DFT results

According to Stillinger-Weber (force field), Cd3HgSe4 (space group P-43m) has a compression modulus of 53 GPa.

At the DFT (LDA) level, BiPS4 (bismuth tetrathiophosphate) (space group I-4) shows a minimum optical phonon frequency ω_min at the Γ point (imaginary modes negative) of 41.64 cm-1.

At the PBE+D3(BJ) level, NbW2MoS8 (space group P3m1) (-3% (0001) biaxial strain, out-of-plane dimension fixed) shows an average nearest-neighbor distance ⟨dNN⟩ of 2.399 Å, a minimum distance from Mo to its nearest neighbors of 2.386 Å and a maximum distance from Mo to its first-shell neighbors of 2.386 Å.

According to PET-OMat-S (machine-learned potential), Hg2STe (space group P-4m2) (lattice parameters set to Cd2STe values) has a compression modulus of 45 GPa.

At the DFT (LDA) level, Sn2Si3 (space group Imm2) ((100)-plane biaxial strain: +0.5%) shows a cell volume per atom of 25.2 Å³/atom.

At the DFT-PBEsol level, In3AsSb2 (space group I-4m2) ((001)-plane biaxial strain: +1.5%) shows a calculated band gap of 0.00 eV.

According to PET-OMAD-S+D3(BJ) (machine-learned potential), InGaS2 (space group P3m1) has a formation energy from the elements of -0.63 eV per atom.

At the MACE-MPA-0+D3(BJ) (machine-learned potential) level, fluorite TiO2 (space group Fm-3m) shows a compression modulus of 256 GPa. In the lab, TiO2 (P42/mnm) shows a bulk modulus of 213 GPa (Hill average of measured elastic constants).

At the DFT-PBE level, Ti2NbN3 (space group Immm) (uniaxially strained by +1.5% along [100], zero transverse strain) shows an average nearest-neighbor distance ⟨dNN⟩ of 2.141 Å, a minimum distance from Ti to its nearest neighbors of 2.134 Å and a maximum distance from Ti to its first-shell neighbors of 2.165 Å.

At the DFT-r2SCAN level, W2SSe3 (space group P3m1) (-1% uniaxial strain along [1-100]) (remark: doubtful) shows an electron band mass of 0.46 m0.

At the DFT-HSE06 level, Mn2SeTe (space group P2/m) (+1.5% axial strain in the [001] direction) shows a largest local magnetic moment (spin contribution) of 4.489 μB.

At the DFT-PBE level, L12 Pt3Ag (space group Pm-3m) shows a cell volume per atom of 16.0 Å³/atom. In experiments on it, the volume is 14.83 Å³/atom (diffraction).

At the SevenNet-0 (machine-learned potential) level, MgZnO2 (space group P3m1) (P3m1 configuration, 33% heteroatomic pairs) shows a cell volume per atom of 12.3 Å³/atom.

According to DFT-r2SCAN, NdGaGe (space group P-6m2) (remark: not the ground state) has a net magnetic moment μ of 1.17 μB/atom.

According to DFT-PBEsol, Ba3Ti2SnO9 (space group P4/mmm) has a D_calc of 6.515 g/cm^3, an average nearest-neighbor distance ⟨dNN⟩ of 2.156 Å, an a-axis lattice constant of 4.035 Å, a c lattice constant of 12.06 Å and an average Ba-site bond length (12 nearest neighbors) of 2.850 Å.

According to DFT-PBE, Ge4Si (space group Imma) ((010)-plane biaxial strain: -2.25%) (remark: doubtful: it includes the strain energy of another functional's geometry) has a strain energy Es of 26.24 meV/atom.

According to PBE+D3(BJ), Ga2SeS (space group P-6m2) (-2% axial strain in the [1-100] direction) has an a-axis lattice constant of 3.642 Å, a c lattice constant of 15.77 Å, a D_calc of 4.535 g/cm^3, an average nearest-neighbor distance ⟨dNN⟩ of 2.404 Å, a minimum distance from S to its nearest neighbors of 2.363 Å and a maximum distance from S to its first-shell neighbors of 2.377 Å.

According to DFT-PBE, Pb2RuNbO6 (space group I4/m) has a cell volume per atom of 13.0 Å³/atom.

According to r²SCAN+rVV10, HfSi6C7 (space group R3m) has a cell volume per atom of 11.0 Å³/atom.

At the DFT-PBE level, CrMnO4 (space group Cmmm) (-2.25% axial strain in the [100] direction) shows a cell volume per atom of 9.3 Å³/atom. Experimentally, unstrained CrMnO4 (Cmcm) has a volume of 12.84 Å³/atom (298 K, diffraction).

At the HSEsol level, B4 magnesium monoxide ([1-100], [0001] shear strain component = +5.4%) shows a calculated minimum direct energy gap of 4.846 eV. In the lab, unstrained MgO (rock-salt, Fm-3m) shows a band gap of 7.8 eV (approximate).

According to vdW-DF2, ZnSiN2 (zinc silicon nitride) (space group R-3m) has an elastic Debye temperature θD of 523.0 K.

At the DFT-PBEsol level, tetragonal perovskite strontium zirconium trioxide shows a D_calc of 5.512 g/cm^3, an average nearest-neighbor distance ⟨dNN⟩ of 2.183 Å, an a-axis lattice constant of 5.734 Å, a c lattice constant of 8.314 Å and a shortest distance between zirconium and a neighbouring atom of 2.079 Å. In experiments on SrZrO3 (I4/mcm), the density is 5.3 g/cm³ (tetragonal perovskite, 1173 K, theoretical density) and a = 5.85, c = 8.295 Å (tetragonal, high-temperature form, above 900 C).

According to MACE-MPA-0 (machine-learned potential), InAuSb2 (space group C2/m) has a formation energy from the elements of -0.02 eV per atom.

According to DFT (LDA), PbSn2O3 (space group P4/nmm) (uniaxially strained by +1.5% along [001], zero transverse strain) has a strain energy Es of 0.415 meV/atom and a σ (uniaxial, tension positive) of 0.502 GPa.

According to DFT-PBEsol, NbMoCN (space group P3m1) (+1% axial strain in the [0001] direction) has a cell volume per atom of 10.3 Å³/atom.

At the DFT (LDA) level, Ni2GeSi (space group Pmc21) shows an average DOS within approximately ±0.2 eV of the Fermi level of 0.269 states/eV per atom.

At the rev-vdW-DF2 level, GeBi4Te7 (space group P-3m1) shows a cell volume per atom of 33.3 Å³/atom.

According to DFT-HSE06, CuAsBr2I2 (space group P2/m) (external pressure of 1.5 GPa) has a calculated band gap of 0.64 eV.

According to DFT (LDA), CoNi3Ge4 (space group Pm) has an average DOS within approximately ±0.2 eV of the Fermi level of 0.332 states/eV per atom.

According to SevenNet-l3i5 (machine-learned potential), Ga2Al2AsP3 (space group Fmm2) (+2% uniaxial strain along [010], other dimensions held) has a strain energy Es of 3.488 meV/atom and a σ (uniaxial, tension positive) of 2.569 GPa.

According to DFT-r2SCAN, IrMoO5 (space group Amm2) ((001)-plane biaxial strain: -2.4%) has a cell volume per atom of 12.6 Å³/atom.